crystal  symmetry  case  expt.  method  remark  result
orthorhombic MnLaGe  Pmmn  UUDD spin arrangement  -  PBEsol  -  lattice constant a 4.175 Å; lattice constant b 4.195 Å; lattice constant c 7.070 Å; density 7.157 g/cm³; mean distance to the nearest neighbour 2.638 Å
orthorhombic Mo4WNb2  Fmm2  +1.2% [010] uniaxial strain  -  r2SCAN  -  lattice constant a 3.185 Å; lattice constant b 4.577 Å; lattice constant c 31.40 Å; density 10.93 g/cm³; mean distance to the nearest neighbour 2.734 Å; shortest distance from W to its first shell of neighbours 2.709 Å
hexagonal Zr5Sb4  P63/mcm  biaxial ε_∥ = -3%, (11-20) plane  -  r2SCAN  -  lattice constant a 8.685 Å; lattice constant c 5.779 Å; density 8.065 g/cm³; mean distance to the nearest neighbour 2.883 Å; shortest distance from Zr to its first shell of neighbours 2.834 Å; longest distance from Zr to its first shell of neighbours 3.168 Å
hexagonal GaMn3  P63/mmc  at 6 GPa  GaMn3 (D0_19, P63/mmc): a = 5.31, c = 4.358 Å (sputtered film on Ru (0001)); GaMn3 (tetragonal, I4/mmm) at ambient pressure: density = 7184 kg/m³ (300 K, from X-ray cell)  PBEsol  not the ground state  lattice constant a 5.015 Å; lattice constant c 4.056 Å; density 8.815 g/cm³; mean distance to the nearest neighbour 2.435 Å; shortest distance from Mn to its first shell of neighbours 2.411 Å; longest distance from Mn to its first shell of neighbours 2.605 Å
rhombohedral BiTh  R-3m  -  -  PBEsol  -  lattice constant a 3.636 Å; lattice constant c 15.70 Å; density 12.23 g/cm³; mean distance to the nearest neighbour 3.354 Å
hexagonal Cu4SmLaMg2  P-6m2  -0.5% [0001] uniaxial strain  -  PBEsol  -  lattice constant a 4.578 Å; lattice constant c 8.596 Å; density 6.301 g/cm³; mean distance to the nearest neighbour 2.770 Å; shortest distance from Sm to its first shell of neighbours 2.836 Å; longest distance from Sm to its first shell of neighbours 3.359 Å
Cs2InSbI6  Fm-3m  -  -  r2SCAN  -  lattice constant a 12.42 Å; density 4.382 g/cm³; mean distance to the nearest neighbour 3.317 Å
triclinic V3Se4  P-1  -  -  PBEsol  -  lattice constant a 3.321 Å; lattice constant b 6.068 Å; lattice constant c 6.755 Å; density 6.534 g/cm³; mean distance to the nearest neighbour 2.454 Å; shortest distance from Se to its first shell of neighbours 2.411 Å
tetragonal MnMoWV  P42/mmc  -0.5% [001] uniaxial strain  -  r2SCAN  -  lattice constant a 4.284 Å; lattice constant c 6.032 Å; density 11.57 g/cm³; mean distance to the nearest neighbour 2.620 Å; shortest distance from Mn to its first shell of neighbours 2.620 Å; longest distance from Mn to its first shell of neighbours 2.620 Å
triclinic C8H16N2O8S2  P-1  -0.5% [001] uniaxial strain  C8H16N2O8S2 (P-1): a = 5.275, b = 6.651, c = 10.44 Å (single crystal, 295 K, single-crystal X-ray diffraction, on the paper's own axes)  HSE06+D3  -  lattice constant a 5.257 Å; lattice constant b 6.536 Å; lattice constant c 10.38 Å; density 1.697 g/cm³; mean distance to the nearest neighbour 1.141 Å; shortest distance from S to its first shell of neighbours 1.337 Å
monoclinic HgCu2GeSeTe3  Cm  biaxial ε_∥ = -1.2%, (001) plane  -  r2SCAN  -  lattice constant a 8.506 Å; lattice constant b 8.524 Å; lattice constant c 7.292 Å; density 6.621 g/cm³; mean distance to the nearest neighbour 2.511 Å; shortest distance from Hg to its first shell of neighbours 2.742 Å
tetragonal Ga2In3Sc2N7  I4mm  at 2 GPa  -  r2SCAN  -  lattice constant a 3.191 Å; lattice constant c 31.39 Å; density 6.983 g/cm³; mean distance to the nearest neighbour 2.183 Å; shortest distance from Sc to its first shell of neighbours 2.111 Å; longest distance from Sc to its first shell of neighbours 2.335 Å
orthorhombic Sn6CuLa2  Amm2  -  -  r2SCAN  -  lattice constant a 4.550 Å; lattice constant b 4.497 Å; lattice constant c 23.82 Å; density 7.181 g/cm³; mean distance to the nearest neighbour 2.846 Å; shortest distance from Cu to its first shell of neighbours 2.514 Å
Pd3In2Sn3  R-3m  at 20 GPa  -  r2SCAN  -  lattice constant a 6.131 Å; lattice constant c 12.86 Å; density 10.77 g/cm³; mean distance to the nearest neighbour 2.780 Å; shortest distance from In to its first shell of neighbours 2.780 Å; longest distance from In to its first shell of neighbours 2.780 Å
CuWS4  P2/c  at 4 GPa  -  r2SCAN  -  lattice constant a 5.193 Å; lattice constant b 6.879 Å; lattice constant c 5.854 Å; density 5.966 g/cm³; mean distance to the nearest neighbour 2.286 Å; shortest distance from Cu to its first shell of neighbours 2.318 Å
orthorhombic Sn2VTi5O2  Amm2  at 9 GPa  -  r2SCAN  -  lattice constant a 8.135 Å; lattice constant b 3.077 Å; lattice constant c 11.12 Å; density 6.679 g/cm³; mean distance to the nearest neighbour 2.194 Å; shortest distance from O to its first shell of neighbours 2.047 Å
rhombohedral Al2In3P2Sb3  R3m  -  -  r2SCAN  -  lattice constant a 4.346 Å; lattice constant c 53.15 Å; density 4.732 g/cm³; mean distance to the nearest neighbour 2.587 Å
monoclinic Sn5SSe4  C2/m  at 6 GPa  -  PBEsol  -  lattice constant a 13.44 Å; lattice constant b 4.064 Å; lattice constant c 9.919 Å; density 6.624 g/cm³; mean distance to the nearest neighbour 2.843 Å; shortest distance from S to its first shell of neighbours 2.806 Å
rhombohedral HgCsN3O6  R3  biaxial ε_∥ = -4.5%, (0001) plane  unstrained HgCsN3O6 (R3): a = 7.83 Å (powder X-ray diffraction)  HSE06  -  lattice constant a 7.570 Å; lattice constant c 10.13 Å; density 4.672 g/cm³; mean distance to the nearest neighbour 1.520 Å; shortest distance from Cs to its first shell of neighbours 3.084 Å; longest distance from Cs to its first shell of neighbours 3.382 Å
CrNiSi  Pnma  spins up-down-up-down  CrNiSi (Pnma): a = 5.667, b = 3.613, c = 6.887 Å (powder, Guinier X-ray diffraction, on the paper's own axes)  PBEsol  -  lattice constant a 5.635 Å; lattice constant b 3.600 Å; lattice constant c 6.778 Å; density 6.703 g/cm³; mean distance to the nearest neighbour 2.296 Å
hexagonal PbInSb  P63mc  biaxial ε_∥ = -1.5%, (0001) plane  -  r2SCAN  -  lattice constant a 4.335 Å; lattice constant c 11.53 Å; density 7.855 g/cm³; mean distance to the nearest neighbour 3.049 Å; shortest distance from Sb to its first shell of neighbours 3.009 Å; longest distance from Sb to its first shell of neighbours 3.130 Å
tetragonal Al2CuNiRu2  P4mm  -  -  r2SCAN  -  lattice constant a 2.959 Å; lattice constant c 17.25 Å; density 8.322 g/cm³; mean distance to the nearest neighbour 2.526 Å; shortest distance from Ni to its first shell of neighbours 2.465 Å; longest distance from Ni to its first shell of neighbours 2.959 Å
Ta2Co  I4/mcm  -0.8% uniaxial strain along [001]  unstrained Ta2Co (I4/mcm): a = 6.116, c = 4.969 Å (diffraction)  r2SCAN  -  lattice constant a 6.097 Å; lattice constant c 4.929 Å; density 15.25 g/cm³; mean distance to the nearest neighbour 2.554 Å; shortest distance from Ta to its first shell of neighbours 2.598 Å; longest distance from Ta to its first shell of neighbours 3.235 Å
orthorhombic Ga2CuSc  Cmcm  -  -  r2SCAN  -  lattice constant a 4.102 Å; lattice constant b 9.701 Å; lattice constant c 6.379 Å; density 6.488 g/cm³; mean distance to the nearest neighbour 2.574 Å
Xe  Im-3m  at 4.5 GPa  Xe (ccp, Fm-3m) at ambient pressure: density = 3.66 g/cm³ (58 K)  HSE06+D3  -  lattice constant a 4.398 Å; density 5.124 g/cm³; mean distance to the nearest neighbour 3.809 Å; shortest distance from Xe to its first shell of neighbours 3.809 Å; longest distance from Xe to its first shell of neighbours 3.809 Å; change in volume -41.59 %
ScHfTaO6  P-31c  -0.75% biaxial strain in the (0001) plane  -  HSE06  -  lattice constant a 5.218 Å; lattice constant c 9.134 Å; density 7.715 g/cm³; mean distance to the nearest neighbour 2.011 Å; shortest distance from Ta to its first shell of neighbours 1.982 Å; longest distance from Ta to its first shell of neighbours 1.982 Å
orthorhombic arsenic(III) fluoride  Ama2  -  -  HSE06+D3  -  lattice constant a 7.196 Å; density 3.196 g/cm³; mean distance to the nearest neighbour 1.748 Å
monoclinic InBi2S4I  C2/m  biaxial ε_∥ = -3%, (001) plane  -  r2SCAN  -  lattice constant a 12.34 Å; lattice constant b 3.835 Å; lattice constant c 10.04 Å; density 6.102 g/cm³; mean distance to the nearest neighbour 2.723 Å; shortest distance from I to its first shell of neighbours 3.403 Å
monoclinic MgCa4SrO6  C2/m  -  -  HSE06  -  lattice constant a 5.846 Å; lattice constant b 10.20 Å; lattice constant c 5.821 Å; density 3.720 g/cm³; mean distance to the nearest neighbour 2.310 Å; β of the conventional cell 108.7 °
tetragonal PdCsC2N2Br  I4/mmm  at 4 GPa  -  HSE06  -  lattice constant a 7.120 Å; lattice constant c 12.22 Å; density 3.981 g/cm³; mean distance to the nearest neighbour 1.880 Å; shortest distance from C to its first shell of neighbours 1.153 Å; longest distance from C to its first shell of neighbours 1.153 Å
trigonal sodium titanium disulfide  P-3m1  -  -  r2SCAN  -  lattice constant a 3.511 Å; lattice constant c 6.782 Å; density 3.095 g/cm³; mean distance to the nearest neighbour 2.567 Å; shortest distance from Ti to its first shell of neighbours 2.483 Å; longest distance from Ti to its first shell of neighbours 2.483 Å
triclinic SnGe2C3Si2  P1  -  -  HSE06  -  lattice constant a 4.866 Å; lattice constant b 4.876 Å; lattice constant c 5.820 Å; density 5.208 g/cm³; mean distance to the nearest neighbour 2.005 Å; shortest distance from Si to its first shell of neighbours 1.903 Å